compound; symmetry; case; functional; atomic volume [A^3/atom]; measured
CN₂Nb₃Ta₃; P3m1; -; HSE12+SOC; 13; -
MgTi₅; P-6m2; external pressure of 10 GPa; optB88-vdW; 16; -
NaGaTe2; I4/mcm; -; GGA-PBEsol; 28; -
AlSb; P6₃/mmc; biaxially strained by -1% in the (0001) plane; r²SCAN; 23; unstrained AlSb (F-43m): volume 28.86 Å³/atom (diffraction)
Ni₆Sc₄TiV; C2/m; -; PET-OMAD-S (machine-learned potential); 14; -
β-Bi₂O₁₁Ti₄; -; -; MACE-MPA-0 (machine-learned potential); 13; volume 12.24 Å³/atom (diffraction)
ordered In₀.₅Al₀.₅BP₂; Pm; -; GAM; 17; -
Al₃AsSb₂; I-4m2; -1.5% [001] uniaxial strain; PET-OMat-S+D3(BJ) (machine-learned potential); 27; -
ordered Rb₀.₅K₀.₅CaSb; P4mm; -; PET-OMat-S (machine-learned potential); 41; -
Cu₂GeSSe₂; Cmc2₁; -; GGA-PBEsol; 20; -
FePt₄; I4/m; -; GGA-PBEsol; 14; -
Cu₂O₃Sr; Cmmm; external pressure of 15 GPa; r²SCAN; 12; -
Hf2ZrRh; P4/mmm; -; r²SCAN; 20; -
I₄MgNb; R-3m; -; HSE06+D3(BJ); 29; -
AgAlPdPt; I4/mmm; -; HSE; 15; -
ScInAl2N4; P-4m2; at 10 GPa; r²SCAN; 12; -
ScRhAu2; P4/mmm; -; TM; 16; -
V6IrAl; Pm-3; -; GGA-PBEsol; 13; -
rock-salt NSc; Fm-3m; +4.5% [111] uniaxial strain; WC; 11; unstrained NSc (Fm-3m): volume 10.94 Å³/atom (diffraction)
MoSi₂Ti₃; Fmm2; +1% [010] uniaxial strain; HSE; 15; -
ordered In₀.₆Ga₀.₄P₀.₄Sb₀.₆; C2; biaxially strained by -0.8% in the (010) plane; HISS; 28; -
COV₂; R3m; -; LDA; 9; -
Ga₆HfY; P4/mmm; -; GGA-PBEsol; 18; -
AgNi₆Sb; P-6m2; -; GGA-PBEsol; 12; -
FK₂O₃Sb; I4mm; -; SevenNet-0 (machine-learned potential); 16; -
CdPb₃S₄; Pm-3m; -; BLYP; 27; -
InS; R-3m; biaxially strained by -3% in the (0001) plane; rev-vdW-DF2; 26; unstrained InS (Pnnm): volume 23.29 Å³/atom (diffraction)
Ti3NbAl2N2; P3m1; -; PET-MAD-S 1.6 (machine-learned potential); 13; -
O₃SiSr; Pm-3m; -0.8% [110] uniaxial strain; r²SCAN; 10; unstrained O3SiSr (C2/c): volume 14.92 Å³/atom (293 K, diffraction)
Hf₂In₃Mg₆Zr; C2/m; external pressure of 6 GPa; HSE; 20; -
Y6Pd2LiAg3; I4mm; -; LDA; 21; -
K4HClBr2; P2/m; +0.75% biaxial strain in the (001) plane; PBEsol+D3; 31; -